Crystal  Space group  System  Functional  Remark  Result  observed
KBaVO4  Pnma  -  DFT (r2SCAN)  -  volume 17.0 Å³/atom  volume 16.99 Å³/atom (diffraction)
Ir2Ga2Ge  Pbcn  -  DFT (r2SCAN)  -  enthalpy of formation -0.45 eV per atom  -
SiNF  Pca21  -  DFT (r2SCAN)  -  volume 12.0 Å³/atom  -
Sr3LaZnRuO8  Amm2  -  DFT (r2SCAN)  -  largest atomic magnetic moment 1.52 Bohr magnetons; saturation magnetisation μ_0M_s 0.00 T; FM stabilisation energy against the most favourable competing order -12 meV per magnetic atom  -
CuGaSi2P4  I-42m  -  DFT (r2SCAN)  -  enthalpy of formation -0.33 eV per atom  -
Cs3GdLu2O6  P63/mcm  -  DFT (r2SCAN)  the magnetic order is undecided  largest atomic magnetic moment 6.87 Bohr magnetons; saturation magnetisation μ_0M_s 0.38 T; FM stabilisation energy against the most favourable competing order 0.0 meV per magnetic atom  -
NiAs-type BaO  P63/mmc  -  DFT (r2SCAN)  -  conduction-band density of states effective mass 0.58 m₀; hole density-of-states effective mass 2.58 m₀; closest approach in energy of the next band to the lowest conduction band in the vicinity of the CBM 1.81 eV; lightest principal electron mass 0.38 m₀; maximum directional electron effective mass 0.69 m₀; magnitude of the exchange splitting of the conduction band edge 0.00 eV  BaO (phase not stated): electron mass 0.59 m_e (600 K, Hall mobility)
BaIr2P4  I4/mmm  (321) face  DFT (r2SCAN)  -  E_vac − EF 3.73 eV  -
Zn6As3Br2Cl  I212121  (110) surface  r2SCAN+rVV10  -  surface energy σ 0.47 J/m2  -
Pt6ZnAl  P4/mmm  -  DFT (r2SCAN)  -  magnetization M 0.00 μ_B/atom  -
La2CuGa3  P-6m2  (0001) face  DFT (r2SCAN)  -  surface energy σ 1.25 J/m2  -
CrVO4-type AlPO4  -  -  DFT (r2SCAN)  -  G-modulus 103 GPa; Young's modulus (Y) 247 GPa  AlPO4 (α-quartz type, P3121): shear modulus 33.02 GPa (298 K, Hill average from single-crystal constants, ultrasonic pulse)
beta1-NiZn  -  (101) face, slab: large  DFT (r2SCAN)  -  ΔE_C* (r2SCAN) 2.82 eV; ΔE_O* (r2SCAN) 0.25 eV; r²SCAN adsorption energy difference ΔE_C* − ΔE_O* 2.57 eV  -
Fe6CoGe  P4/mmm  (112) face  DFT (r2SCAN)  -  E_vac − EF 4.73 eV  -
NaBaBe3As3  P4/nmm  -  r2SCAN+rVV10  -  mean specific surface energy of the Wulff polyhedron 0.56 J/m2; percentage of total facet area from the dominant form in the equilibrium morphology 39 %; particle flatness (Wulff model) 1.86; elongation of the equilibrium crystal shape 1; equilibrium crystal shape (ECS) sphericity Ψ 0.87; formation energy ΔEf for a 5 nm crystallite -0.598 eV per atom  -
Ti4Pt4Ge3Sb  P-43m  -  DFT (r2SCAN)  -  mean specific surface energy of the Wulff polyhedron 1.47 J/m2; percentage of total facet area from the dominant form in the equilibrium morphology 48 %; particle flatness (Wulff model) 1; elongation of the equilibrium crystal shape 1; equilibrium crystal shape (ECS) sphericity Ψ 0.94; formation energy ΔEf for a 5 nm crystallite -0.677 eV per atom  -
In2GaAl9Sb12  Pm  -  r2SCAN+rVV10  -  volume 30.0 Å³/atom  -
Pd5B  P21/c  -  DFT (r2SCAN)  -  crystal density 10.86 g/cm3; E_compound − E_competing phases -3 meV per atom; energy of cohesion 4.68 eV per atom; N(EF) 0.31 per eV per atom  -
Bi23MoSe30S6  Cm  -  r2SCAN+rVV10  -  volume 29.5 Å³/atom  -
Ca20PbHgSn6As6Se18  P-3m1  -  r2SCAN+rVV10  -  magnetization M 0.00 μ_B/atom  -
ScZr2C2N  Immm  (130) face  DFT (r2SCAN)  -  surface energy σ 1.54 J/m2  -
Dy3Sc2Ga3O12  I41/acd  -  hybrid DFT (HSE06)  4f levels left out  calculated energy gap 5.57 eV  -
KBa4Sr3Bi3Te3  P21/m  -  r2SCAN+rVV10  -  volume 42.3 Å³/atom  -
Y7Co6Al5  Pmc21  -  DFT (r2SCAN)  -  G-modulus 38 GPa; Young's modulus (Y) 96 GPa  -
Ce2TeI2  R-3m  -  r2SCAN+rVV10  -  crystal density 5.84 g/cm3; E_compound − E_competing phases -2 meV per atom; energy of cohesion 4.43 eV per atom; N(EF) 0.88 per eV per atom  -
LaB3C3  Cmme  -  DFT (r2SCAN)  -  enthalpy of formation -0.30 eV per atom  -
Pt2B  P-3m1  -  r2SCAN+rVV10  -  magnetization M 0.00 μ_B/atom  -
N3S3F3  R-3  -  r2SCAN+rVV10  -  magnetization M 0.00 μ_B/atom  -
Cs2Nb40Sb11Te4I2  Imm2  -  r2SCAN+rVV10  -  volume 21.7 Å³/atom  -
NASICON-type NaSn2(PO4)3  R-3  -  r2SCAN+rVV10  -  enthalpy of formation -2.31 eV per atom  -
Sn2Se3S  Pmmn  -  G0W0 from r2SCAN  -  calculated electronic energy gap Eg in the G0W0 approximation 1.42 eV  -
V4N5  I4/m  -  DFT (r2SCAN)  -  magnetization M 0.00 μ_B/atom  -